Calculated properties

Calculations on hexagonal Ag2CoSn (space group P6_3/mmc) with MACE-MPA-0 (machine-learned potential) yield a frequency of the lowest Γ-point optical mode (negative values denote imaginary frequencies) of 58.83 1/cm.
Calculations on rhombohedral CoPt3Al4 (space group R3) with r2SCAN meta-GGA yield a calculated density of 11.21 g/cm3, an average nearest-neighbor distance ⟨d_NN⟩ of 2.490 Å, an a-axis length of 6.817 Å, a unit cell dimension c of 8.301 Å, an average distance from Pt to its 7 nearest neighbors of 2.585 Å and an average distance from Co to its 7 nearest neighbors of 2.554 Å.
Calculations on orthorhombic Nb5Mo (space group Cmmm) with MACE-MPA-0 (machine-learned potential) yield a frequency of the lowest Γ-point optical mode (negative values denote imaginary frequencies) of 117.2 1/cm.
With LAK, we obtain for orthorhombic CaCu2GeS4 (space group I222) (remark: doubtful) a hole effective mass m_h* harmonically averaged over directions of 0.977 m_e.
With HSE06 hybrid DFT, we obtain for triclinic Cs4TlI3Cl2 (space group P1) a calculated E_gap of 4.7 eV.
With r2SCAN meta-GGA, we obtain for orthorhombic yttrium orthotantalate (space group Cmc2_1) (lattice fixed to that of LaTaO4) a calculated lowest direct band-gap energy E_dir of 4.188 eV. As measured, unstrained YTaO4 (C2/c) has a band gap of 5.0 eV (transmittance).
With r2SCAN meta-GGA, we obtain for rhombohedral Pb6CdSTe6 (space group R3m) (biaxially strained by -1.5% in the (0001) plane) a volume of 32 Å³ per atom.
Calculations on tetragonal CsRbCa2P2 (space group P4mm) with mBJ+SOC yield a calculated E_gap of 2.7 eV.
With PET-OMat-S (machine-learned potential), we obtain for MgCdSn2P4 (space group I-4) a bulk modulus K of 55 GPa.
With DFT (PBEsol), we obtain for trigonal Pb2CaS3 (space group P-3m1) (remark: without LO-TO splitting) a highest optical phonon frequency at Γ of 262 1/cm.
With SCAN, we obtain for hexagonal PbCdSSe (space group P6_3mc) a hole effective mass m_h* harmonically averaged over directions of 0.789 m_e.
With MACE-MPA-0 (machine-learned potential), we obtain for NbW2Mo2C5 (space group P3m1) a ΔH_f of -0.1 eV per atom.
Calculations on monoclinic Mg5NbO6 (space group C2/m) with MACE-MPA-0 (machine-learned potential) yield a frequency of the lowest Γ-point optical mode (negative values denote imaginary frequencies) of 159.7 1/cm.
Calculations on orthorhombic ordered PtSe0.5S0.5 (space group Fmmm) (-2.25% strain along [100], no Poisson relaxation) with OFR2 yield a strain energy E_s of 6.169 meV atom⁻¹ and a tension-positive uniaxial stress of -4.304 GPa.
With SCAN, we obtain for zinc-blende ZnS (space group F-43m) (+1.6% biaxial strain parallel to (110), zero out-of-plane strain) a calculated E_gap of 2.5 eV. When unstrained ZnS (zincblende, F-43m) is measured, the band gap is 3.66 eV (300 K).
Calculations on V3Co4Zn (space group R-3m) (on the lattice of Ti3Co4Zn) with r2SCAN meta-GGA yield a frequency of the lowest Γ-point optical mode (negative values denote imaginary frequencies) of 82.93 1/cm.
Calculations on cubic calcium dioxide (space group Pa-3) with TPSS yield a calculated E_gap of 3.7 eV.
Calculations on NSe (space group C2/c) with rev-vdW-DF2 yield a volume of 19 Å³ per atom.
Calculations on monoclinic Au2N2C2SO (space group Pm) (biaxially strained by +1% in the (001) plane) with HSE06+D3 yield an a-axis length of 3.656 Å, a calculated density of 5.295 g/cm3, an average nearest-neighbor distance ⟨d_NN⟩ of 1.446 Å, a minimum first-shell distance around S of 1.555 Å and a longest S–neighbour distance in the first coordination sphere of 1.555 Å.
Calculations on Pd2Ag3 (space group R-3m) with PBEsol+DMFT yield a calculated E_gap of 0.0 eV.
Calculations on tetragonal CoNiGa2 (space group P4/mmm) with r2SCAN meta-GGA (remark: without LO-TO splitting) yield a highest optical phonon frequency at Γ of 268 1/cm.
Calculations on rhombohedral Cd2HgZnS4 (space group R3m) (+2% [1-100] uniaxial strain) with DSH+SOC yield a calculated E_gap of 1.9 eV.
With LAK, we obtain for hexagonal ZrCuGe (space group P6_3/mmc) (remark: doubtful: it includes the strain energy of another functional's geometry) a ΔH_f of -0.5 eV per atom.
With DFT (PBEsol), we obtain for hexagonal niobium disilicide a frequency of the lowest Γ-point optical mode (negative values denote imaginary frequencies) of 141.4 1/cm.
With DFT (PBEsol), we obtain for orthorhombic VW2C2 (space group Immm) a frequency of the lowest Γ-point optical mode (negative values denote imaginary frequencies) of 144.7 1/cm.
With HSE06 hybrid DFT, we obtain for tetragonal Ba3Ca2Bi2O2 (space group P-4m2) (lattice fixed to that of Sr3Ca2Bi2O2) a frequency of the lowest Γ-point optical mode (negative values denote imaginary frequencies) of -132.1 1/cm.
With r2SCAN meta-GGA, we obtain for orthorhombic Ti3Ru (space group Cmcm) an electron-phonon coupling strength λ of 0.540 and an electronic MFP λ_e (T = 300 K) of 3.675 nm.
Calculations on tetragonal YCo2Ge2 (space group I4/mmm) (biaxially strained by +1.5% in the (001) plane) with r2SCAN meta-GGA yield a volume of 16 Å³ per atom.
Calculations on rhombohedral RbIBrCl (space group R3m) with SG4 yield a volume of 36 Å³ per atom.
With PBEsol+SOC, we obtain for CaMnSi2O6 (space group R-3) a maximum spin magnetic moment on a single atom of 4.505 Bohr magnetons and a max. abs. orbital moment on a single atom of 0.000 Bohr magnetons.
Calculations on rhombohedral Zr2VFe3 (space group R-3m) (under an applied pressure of 16 GPa) with r2SCAN meta-GGA (remark: doubtful; without LO-TO splitting) yield a highest optical phonon frequency at Γ of 379 1/cm.
Calculations on cubic LiHfPtTl (space group F-43m) with DFT (PBEsol) (remark: without LO-TO splitting) yield a highest optical phonon frequency at Γ of 359 1/cm.